First-principles data

In experiments on InSb (F-43m), the ionisation energy is 4.77 eV. When a wurtzite InSb(10-10) slab (4.0-Å-thick slab) is calculated with LAK, the ionization potential is 4.94 eV.
We ran HSE03 on an ultrathin sheet of rhombohedral SnSb$_2$Te$_4$ (space group R-3m, No. 166) (layer count 1) and found that its ionization potential is 5.04 eV.
Experimentally, SnS2 (2H polytype, hexagonal layered, P-3m1) has an ionisation energy of 6.44 eV (single crystal, (001) face, 300 K, XPS valence band and secondary electron cut-off). When a cubic tin sulfide SnS$_2$(001) slab (space group Fd-3m, No. 227) (7.9-Å-thick slab) is calculated with r²SCAN, the ionization potential is 6.21 eV.
When a trigonal potassium platinum carbide K$_2$PtC$_2$(11-20) slab (space group P-3m1, No. 164) (5.1-Å-thick slab) is calculated with vdW-DF-C09, the ionization potential is 1.05 eV.